Calculated properties

[hybrid DFT (HSE06)] CsSmCdTe3 [Cmcm, #63] (remark: 4f levels left out): computed band gap = 2.16 eV
[DFT (r2SCAN)] chalcopyrite LiAlTe2: computed band gap = 2.78 eV
[hybrid DFT (HSE06)] Ag2Zr(PO4)2 [P-3, #147]: computed band gap = 4.80 eV
[HSE06+D3] HgCl2 [P6_3/mmc, #194]: computed band gap = 4.14 eV [experimental value: HgCl2 (Pnma): optical gap = 4.45 eV (300 K, optical absorption edge)]
[DFT (r2SCAN)] Pb2ScNbO6 [Pa-3, #205]: computed band gap = 3.00 eV [experimental value: Pb2ScNbO6 (alloy, Pm-3m): band gap = 3.2 eV (optical absorption edge)]
[hybrid DFT (HSE06)] BeAlAsSe [R3m, #160]: computed band gap = 2.23 eV
[hybrid DFT (HSE06)] CuAu3Ga2Al2Te8 [P-4, #81]: computed band gap = 0.93 eV
[r²SCAN+rVV10] Na3Se4 [C2, #5]: computed band gap = 1.11 eV
[DFT (r2SCAN)] BaCu3S3 [Pm-3n, #223]: computed band gap = 0.00 eV
[hybrid DFT (HSE06)] AgMgBeAlTe4 [I-4, #82]: computed band gap = 2.68 eV
[hybrid DFT (HSE06)] Be5Ge2N6 [C222, #21]: computed band gap = 4.52 eV
[vdW-DF3-opt2] TaS3 [Pnma, #62]: computed band gap = 0.00 eV [experimental value: TaS3 (orthorhombic, C2221): band gap = 0.11 eV (charge-density-wave (Peierls) gap 2Δ, below the Peierls transition, magnetic susceptibility vs temperature)]